Computed values

Compound	Space group	Case	Functional	Remark	Result	measured
CaAuAg$_3$	I4mm, #107	fixed CaAuCd$_3$ cell	SOGGA	-	density of states within about 0.2 eV of the Fermi level 0.404 states/eV per atom	-
Sc$_2$FeZn$_4$Ge$_2$	I4/mmm, #139	FM	PBEsol	-	calculated band gap 0.00 eV	-
CrVMoN3	P3m1	-	WC	doubtful	net magnetic moment 0.20 μB per atom	-
NbCu$_3$	Fm$\bar{3}$m, #225	-	WC	-	formation energy 0.07 eV per atom	-
Pb2Hg3SeTe4	Immm	-	SevenNet-0 (machine-learned potential)	-	volume 31.0 Å³ per atom	-
SrGeS2	P4/mmm	-	PET-OMat-S (machine-learned potential)	-	bulk modulus 54 GPa	-
AgMnF3	Pm-3m, #221	on the lattice of AgZnF3	r2SCAN	-	mean distance to the nearest neighbour 2.161 Å; mean distance from the Mn site to its 6 nearest neighbours 1.995 Å	-
CIn$_4$Cl$_6$O	R3m, #160	under 1 GPa	G0W0+BSE	-	refractive index at 589 nm with excitons 2.281	-
Cu$_4$NiAl$_5$	P4/mmm, #123	-	PBEsol	-	lowest optical phonon at the zone centre (negative if imaginary) 82.95 cm⁻¹	-
TaNbZn$_4$Tl$_2$	P4/mmm, #123	ε$_{biax}$ = +0.5% in the (110) plane	r2SCAN	-	volume 17.2 Å³ per atom	-
Mn$_3$Fe$_4$Co	P2/m, #10	under 5 GPa	PBEsol	-	longest distance from Co to its first shell of neighbours 2.415 Å; change in volume -2.080 %	-
Si$_4$Ge$_3$Sn	Cmm2, #35	-	HSEsol	-	onset of strong absorption (10 per μm) 2.162 eV; reflectance at 589 nm 40.79 %; refractive index at 589 nm 4.501; refractive index at 193 nm 1.081; extinction coefficient at 193 nm 2.834	-
In3Ga4Sb3As4	R3m	at 1.5 GPa	PBEsol	-	volume 26.9 Å³ per atom	-
B2 strontium monoxide	-	under 10 GPa	r2SCANh	-	calculated smallest direct gap 4.086 eV	SrO (Fm-3m): smallest direct gap 5.79 eV (at X, at an unstated temperature, by optical measurements, on a single crystal)
MnCrSi$_2$	P2$_1$, #4	-	PBEsol	-	density of states within about 0.2 eV of the Fermi level 0.917 states/eV per atom; spin polarisation near the Fermi level 4.64 %; largest spin moment on one atom 0.916 μB	-
BiFe$_2$AlO$_6$	P4/mmm, #123	-	HSEsol	-	net magnetic moment 0.87 μB per atom	-
Be$_2$Mg$_3$Se$_2$Te$_3$	R3m, #160	-	PBEsol	-	mean electron effective mass 0.22 electron masses	-
GdYSb$_2$	R$\bar{3}$m, #166	-	r2SCAN	-	net magnetic moment 1.75 μB per atom	-
NiSeS	P213	-	BEEF-vdW	-	volume 16.7 Å³ per atom	-
HgSnBi$_2$	P4$_2$/mmc, #131	-	PBEsol	-	formation energy 0.05 eV per atom	-
Ca$_4$NiSe$_6$	R$\bar{3}$c, #167	-	PBEsol	-	lowest optical phonon at the zone centre (negative if imaginary) 21.66 cm⁻¹	-
Y$_3$ScGeBiSe$_2$	Pm, #6	-	r2SCAN+SOC	-	calculated band gap 0.00 eV	-
Ag$_2$PbSiO$_4$	I$\bar{4}$, #82	under 4 GPa	PBE0	-	calculated smallest direct gap 3.402 eV	-
Sr$_2$IrNi	R3m, #160	-	r2SCAN	-	formation energy -0.23 eV per atom	-
polonium	P3$_2$21, #154	-	LDA	-	density of states within about 0.2 eV of the Fermi level 0.131 states/eV per atom	-
Mn5Fe	Cm	+1.6% biaxial strain in the (100) plane	r2SCAN	-	volume 10.5 Å³ per atom	-
Mn6ZnGeN2	P4/mmm	-	LDA	-	formation energy -0.43 eV per atom	-
SnC$_2$N$_2$O$_2$	P$\bar{1}$, #2	-	r2SCAN+rVV10	-	formation energy -0.55 eV per atom	-
Sr2WTiO6	C2/m	-2.4% uniaxial strain along [100]	SevenNet-l3i5 (machine-learned potential)	-	energy relative to the unstrained cell 3.090 meV/atom; uniaxial stress, positive in tension -2.999 GPa	-
isoferroplatinum (FePt$_3$)	-	+0.8% strain applied along the [111] axis	r2SCAN	not the ground state	volume 14.8 Å³ per atom	unstrained FePt3 (Pm-3m): volume 14.42 Å³/atom (diffraction)
Pd$_2$PtSn$_4$	C2/m, #12	-	WC	-	density of states within about 0.2 eV of the Fermi level 0.381 states/eV per atom	-
YAuOS	Cmme, #67	-	PBEsol	-	mean electron effective mass 1.19 electron masses	-